Zn$_{3}$HgCdS$_{5}$ (No. 160), (11$\bar{2}$0) slab, 7.8 Å slab by Stillinger-Weber (force field) -> surface energy σ 0.97 J/m2
elemental silicon, (111) slab, 9.5 Å thick hydrogen-passivated film by TPSS -> computed min. direct gap 1.946 eV [measured: bulk Si (diamond, Fd-3m): smallest direct gap 3.35 eV (0 K, at zone centre)]
SnW$_{2}$TiS$_{8}$ (No. 12) by PET-MAD-S 1.6 (machine-learned potential) -> θ$_{D}$^el 286.5 K
GeBi2Te4 (R-3m), sheet, 2 layers by rVV10 -> ionization potential (IP) 5.06 eV
Sn$_{2}$Ge$_{6}$S$_{3}$Se$_{5}$ (No. 6) by rev-vdW-DF2 -> E$_{f}$ -0.34 eV per atom
zinc-blende GaP (F-43m) by optB88-vdW -> atomic volume 21.3 Å^3/atom [measured: volume 20.24 Å³/atom (diffraction)]
Au$_{3}$W (No. 225) by AM05 (remark: doubtful) -> average DOS within approximately ±0.4 eV of the Fermi level 0.837 states/eV per atom
H$_{4}$MgCdO$_{4}$ (No. 12), 2D sheet, N = 2 layers by HSE06@PBE -> electron affinity 1.28 eV
ordered Zr$_{0.25}$Ti$_{0.75}$O$_{2}$ (No. 21) by PBEsol (remark: doubtful: it includes the strain energy of another functional's geometry) -> E$_{f}$ -3.18 eV per atom
InGaSb2 (P3m1) by PBE -> atomic volume 33.3 Å^3/atom
GaAlTe2 (P3m1), sheet, 2 layers by PBE+D3 -> cleavage energy 0.26 J/m2
Co$_{2}$ZnS$_{4}$ (No. 141), Mn replacing Co (MnCo), site fraction 1/8 by PBEsol -> unit cell dimension a 6.729 Å, cell parameter along the c axis 9.502 Å, average bond length at the dopant site (6 nearest neighbors) 2.281 Å, atomic volume change ΔΩ/Ω$_{0}$ 0.769 %
CrOCl (Pmmn), sheet, 1 layer by r2SCAN -> electron effective mass m* 1.16 m₀
Al$_{2}$GaInO$_{6}$ (No. 8) by MACE-MPA-0 (machine-learned potential) -> θ$_{D}$^el 560.9 K
NiLaSi$_{2}$ (No. 63), (001) slab, 8.2 Å slab by LDA -> work function φ 4.01 eV
Ga$_{6}$P$_{5}$As (No. 5) by PBEsol (remark: doubtful: it includes the strain energy of another functional's geometry) -> E$_{f}$ -0.37 eV per atom
Ga$_{2}$CS (No. 156), neutral Ga-site vacancy (VGa) (3-fold site), +2% biaxial epitaxial strain on (0001) (ordered-phase indexing), 36-atom simulation cell by PBE+D3 (remark: doubtful) -> total spin magnetic moment of the cell 0.500 Bohr magnetons, largest local spin magnetic moment μ$_{spin}$ 0.117 Bohr magnetons
ordered Ge$_{0.5}$Si$_{0.5}$O$_{2}$ (No. 65), neutral Ge-site vacancy (VGe), 24-site supercell, all Δμ = 0 relative to the elemental phases by PBE -> defect formation energy 10.33 eV
Ni2AlAs (Pmc21), (010) surface, 5.7 Å film by optB88-vdW -> work function φ 4.74 eV
ordered Mg$_{0.5}$Zn$_{0.5}$O (No. 160), (11$\bar{2}$0) slab, 8.0 Å slab by AM05 -> ionization potential (IP) 5.25 eV
GeSi$_{2}$N$_{4}$ (No. 160), C replacing N (CN) (site 4 of 4), site fraction 1/16 by r2SCAN -> largest local spin magnetic moment μ$_{spin}$ 0.339 Bohr magnetons
Cd$_{4}$S$_{2}$TeSe (No. 6) by PET-OMAD-S (machine-learned potential) -> atomic volume 27.8 Å^3/atom
CaSO3 (Pnma) by HSE06@PBE -> computed electronic band gap 6.03 eV
Co$_{4}$V$_{2}$TiZrSi$_{4}$ (No. 6) by MACE-MPA-0 (machine-learned potential) -> transverse sound velocity v$_{t}$ of the polycrystalline aggregate 3.703 km s⁻¹, θ$_{D}$^el 522.9 K
Ga$_{5}$AlSe$_{3}$S$_{3}$, 2D sheet by PBE (remark: doubtful) -> ionization potential (IP) 6.23 eV
ordered Cs$_{0.5}$Li$_{1.5}$S (No. 164), P replacing S (PS), site fraction 1/12 by PBEsol -> total spin magnetic moment of the cell 1.001 Bohr magnetons, largest local spin magnetic moment μ$_{spin}$ 0.318 Bohr magnetons
PdSe2 (Pa-3), (010) surface, 12.7 Å film by PBE -> work function φ 4.83 eV [measured: PdSe2 (puckered pentagonal layered, Pbca): work function 4.88 eV (film, 20 layers, Kelvin probe force microscopy)]
ordered In$_{0.4}$Al$_{0.6}$P (No. 44), (100) slab, 8.0 Å slab by PBE -> computed min. direct gap 1.432 eV
BaPCl (No. 9) by PBEsol -> transverse sound velocity v$_{t}$ of the polycrystalline aggregate 1.756 km s⁻¹, θ$_{D}$^el 190.2 K
GaBN2 (R3m) by PBEsol -> atomic volume 8.6 Å^3/atom
WHfO$_{4}$ (No. 31), (100) slab, 7.6 Å slab by LDA (remark: doubtful: it includes the strain energy of another functional's geometry) -> surface energy σ 1.84 J/m2
alpha-trisilicon tetranitride, neutral N-site vacancy (VN) (site 4 of 4), cell size N$_{atoms}$ = 28 by PBEsol -> total spin magnetic moment of the cell 1 Bohr magnetons, largest local spin magnetic moment μ$_{spin}$ 0.112 Bohr magnetons